{"compound": "Hf₃Co₆B₃Si₂Ge", "space_group": "#42", "system": "-2.25% biaxial strain in the (001) plane", "method": "r2SCAN", "lattice constant a [Å]": 4.965, "unit-cell parameter b [Å]": 14.90, "c [Å]": 9.225, "crystal density [g cm⁻³]": 10.22, "nearest-neighbor distance averaged over all atoms [Å]": 2.191, "shortest bond length from Hf to its first coordination sphere [Å]": 2.640}
{"compound": "Tl₂SbBi", "space_group": "#115", "method": "r2SCAN", "lattice constant a [Å]": 4.801, "c [Å]": 6.826, "crystal density [g cm⁻³]": 7.804, "nearest-neighbor distance averaged over all atoms [Å]": 2.932}
{"compound": "Zr₃GaN", "space_group": "#63", "method": "r2SCAN", "lattice constant a [Å]": 3.398, "unit-cell parameter b [Å]": 11.41, "c [Å]": 8.850, "crystal density [g cm⁻³]": 6.915, "nearest-neighbor distance averaged over all atoms [Å]": 2.384, "shortest bond length from Ga to its first coordination sphere [Å]": 2.809}
{"compound": "TaPd₆Al", "space_group": "#123", "system": "+2% uniaxial strain along [001]", "method": "r2SCAN", "lattice constant a [Å]": 3.885, "c [Å]": 7.953, "crystal density [g cm⁻³]": 11.71, "nearest-neighbor distance averaged over all atoms [Å]": 2.747, "shortest bond length from Ta to its first coordination sphere [Å]": 2.747, "first-shell Ta bond distance (max.) [Å]": 2.766}
{"compound": "Sc₂In₂Al₃N₇", "space_group": "#8", "system": "-1.6% uniaxial strain along [010]", "method": "r2SCAN", "lattice constant a [Å]": 9.820, "unit-cell parameter b [Å]": 4.367, "c [Å]": 6.937, "crystal density [g cm⁻³]": 5.629, "nearest-neighbor distance averaged over all atoms [Å]": 2.074, "shortest bond length from Sc to its first coordination sphere [Å]": 2.158}
{"compound": "perovskite ScVO₃", "system": "+1% uniaxial strain along [010]", "observed": "ScVO3 (Pnma): a = 5.401, b = 7.501, c = 5.071 Å (295 K, on the paper's own axes)", "method": "HSE06", "lattice constant a [Å]": 5.413, "unit-cell parameter b [Å]": 7.515, "c [Å]": 5.036, "crystal density [g cm⁻³]": 4.665, "nearest-neighbor distance averaged over all atoms [Å]": 1.985, "shortest bond length from O to its first coordination sphere [Å]": 1.942}
{"compound": "gallium bismuthide (GaBi)", "space_group": "#87", "system": "at 3 GPa", "method": "r2SCAN", "lattice constant a [Å]": 11.12, "c [Å]": 3.198, "crystal density [g cm⁻³]": 9.365, "nearest-neighbor distance averaged over all atoms [Å]": 2.861, "shortest bond length from Bi to its first coordination sphere [Å]": 2.953, "first-shell Bi bond distance (max.) [Å]": 3.792}
{"compound": "WMoS₄", "system": "two-dimensional structure", "method": "r2SCAN", "lattice constant a [Å]": 5.515, "unit-cell parameter b [Å]": 6.369, "nearest-neighbor distance averaged over all atoms [Å]": 2.405, "thickness between the outermost atoms [Å]": 3.113}
{"compound": "Sn5Ge3O8", "space_group": "P4mm", "system": "-1.2% biaxial strain in the (001) plane", "method": "rev-vdW-DF2", "lattice constant a [Å]": 3.711, "c [Å]": 18.89, "crystal density [g cm⁻³]": 5.997, "nearest-neighbor distance averaged over all atoms [Å]": 2.152, "shortest bond length from Sn to its first coordination sphere [Å]": 2.206, "first-shell Sn bond distance (max.) [Å]": 2.221}
{"compound": "CFN", "space_group": "#107", "system": "at 2 GPa", "method": "HSE06+D3", "lattice constant a [Å]": 4.069, "c [Å]": 5.240, "crystal density [g cm⁻³]": 1.723, "nearest-neighbor distance averaged over all atoms [Å]": 1.186, "average first-shell bond length around the F site [Å]": 1.253}
{"compound": "C4H5BrClN3", "space_group": "P-1", "system": "+1.5% biaxial strain in the (001) plane", "method": "HSE06+D3", "lattice constant a [Å]": 5.955, "unit-cell parameter b [Å]": 7.427, "c [Å]": 8.343, "crystal density [g cm⁻³]": 2.011, "nearest-neighbor distance averaged over all atoms [Å]": 1.236, "shortest bond length from Br to its first coordination sphere [Å]": 1.869}
{"compound": "SrPd₂SnP", "space_group": "#107", "method": "r2SCAN", "lattice constant a [Å]": 4.455, "c [Å]": 10.40, "crystal density [g cm⁻³]": 7.242, "nearest-neighbor distance averaged over all atoms [Å]": 2.668, "shortest bond length from Sn to its first coordination sphere [Å]": 2.659, "first-shell Sn bond distance (max.) [Å]": 2.676}